crystal	symmetry	system	measured	theory	calculated band gap [eV]
CdZn5Te6	Cm, No. 8	-	-	r2SCAN	1.60
ThPd2Ge2	I4/mmm	(100) surface, 6.4 Å film	-	PBEsol	0.00
ScTaO4	P2/m, No. 10	atomically thin sheet, 3L	-	HISS+SOC	5.86
Nb3W4	R-3m, No. 166	(0001) face, 12.9 Å thick film	-	PBEsol	0.00
RhPt2Cu8	C2/m, No. 12	(100) face, 12.7 Å thick film	-	HSE06	0.00
AuAsTe	C2/m, No. 12	(100) face, 5.7 Å thick film	-	r2SCAN	1.07
Mg2LaZn2	I4/mmm, No. 139	(100) face, 4.3 Å thick film	-	r2SCAN	0.00
Cu2In2SeS3	C2, No. 5	-	CuInSe0.5S1.5 (alloy, I-42d): band gap = 1.33 eV (film, 295 K, optical transmission)	HSE06	1.18
CaAsP2	P-1, No. 2	-	-	PBEsol	0.00
Pb2GeSe4	Ama2	-	Pb2GeSe4 (I-43d): band gap = 1.42 eV (optical)	HSE06	1.91
Ga2SnTe	I-42d, No. 122	(110) face, 6.5 Å thick film	-	HSE06	0.34
Y2Pd2In	P4/mbm, No. 127	(100) face, 3.8 Å thick film	-	HSE06	0.00
Ta4Mo	I4/mmm, No. 139	(001) face, 8.2 Å thick film	-	r2SCAN	0.00
YbHgSn	P63mc	(11-20) surface, 9.6 Å film	-	HSEsol	0.00
Rh2AgSn4	R-3m, No. 166	(10-11) face, 7.3 Å thick film	-	HSE06	0.00
Cs2CuMnI2Cl4	Fmmm, No. 69	-	-	HSE06	1.35
Ba2PI	R-3m, No. 166	(11-20) face, 7.0 Å thick film	-	HSE06	1.26
AuAg4Sn	-	(010) slab, approximately 9 Å thick, indexed in the unit cell of the ordered structure	-	PBEsol	0.00
SnAs	P63/mmc	(10-10) surface, 10.3 Å film	-	HSE06	0.00
BaV2CoO8	P-3, No. 147	(10-10) face, 4.5 Å thick film	-	PBEsol	0.15
BaNiO3	P63mc, No. 186	-	-	HSE12	3.58
Cd5OS4	I-4m2, No. 119	-	-	LDA	0.43
In2GaAs2Sb	I-4m2, No. 119	(100) face, 4.3 Å thick film	-	HSEsol	1.24
Ta2Ru	P4/mmm	(110) surface, 9.0 Å film	-	r2SCAN	0.00
VW8	I4/mmm, No. 139	-	-	HSEsol	0.00
NbMo6	R-3	(10-10) surface, 3.4 Å film	-	HSE12s	0.00
Cu2O	Pn-3m, No. 224	(311) face, 5.1 Å thick film	bulk Cu2O (Pn-3m): band gap = 2.2 eV (0 K)	HISS	2.53
AgIn2SbTe2	I-4m2, No. 119	-	-	r2SCAN+SOC	0.00
Ga4BNP4	Cm, No. 8	(010) face, 7.2 Å thick film	-	WC	1.02
CoTeI	Pmmn, No. 59	atomically thin sheet, 2L	-	HSE06	0.00
MgRhSi2	Cmcm, No. 63	(010) face, 4.5 Å thick film	-	HSE06	0.00
AuNiSb	F-43m, No. 216	(110) face, 8.5 Å thick film	-	HISS+SOC	0.00